NaLuRhSb (Imm2) | r2SCAN | bulk modulus: 97 GPa
CeRuAsO (P4/nmm) | PBEsol | calculated bandgap energy: 0.00 eV
BeCN2(100) slab (I-4m2), 8.9 Å thick film | HSE06 | IP: 6.85 eV
Cd4S3Se (Pmn21) | r2SCAN | ΔE_f: -0.81 eV per atom
Rb2VAs2 (Ibam), Nb substituting for V, 1 in 6 | B3PW91 (remark: doubtful: the run may have ended in a false, metastable or unconverged electronic or spin state) | calculated largest spacing between adjacent energy levels near the Fermi level: 0.306 eV | calculated highest occupied to lowest unoccupied eigenvalue gap: 0.306 eV | largest atomic spin magnetic moment: 1.756 μ_B
Sr2MgRh4As3 (C222), Al_As defect (4-fold site), substituted fraction x = 1/9 | HSE06 | electronic density of states near the Fermi level (within about 0.4 eV): 0.357 states/eV per atom
RuCo2CuAl4(100) slab (I4/mmm), 5.9 Å thick film | r2SCAN | average nearest-neighbor distance ⟨d_NN⟩: 2.476 Å | vertical distance between the film's topmost and bottommost nuclei: 4.112 Å | min. internuclear distance: 2.412 Å
BaMgAu2Zn, thin (100)-oriented layer, ca. 9 Å thick, outermost gold exchanged for cadmium | r2SCAN | work function Φ: 3.08 eV
beta-InSe (P63/mmc), C substituting for Se, 1 in 16 | RS-DDH (remark: doubtful) | calculated largest spacing between adjacent energy levels near the Fermi level: 0.744 eV; vs lab value: undoped InSe (P63/mmc): band gap 1.34 eV (12 K, photoluminescence)
Ge3Si2 (I-4m2), neutral Si interstitial, 30-atom cell, Si-rich | HSE06 (remark: doubtful: it includes the strain energy of another functional's geometry) | defect formation energy: 4.50 eV
Sc5Ag4Zn(110) slab (P4/mmm), 9.5 Å thick film | r2SCAN | surface energy: 1.29 J/m^2
TaWS4 (R3m), As substituting for S (site 4 of 4), 1 in 16 | LDA (remark: doubtful: it includes the strain energy of another functional's geometry) | substitution energy: 2.47 eV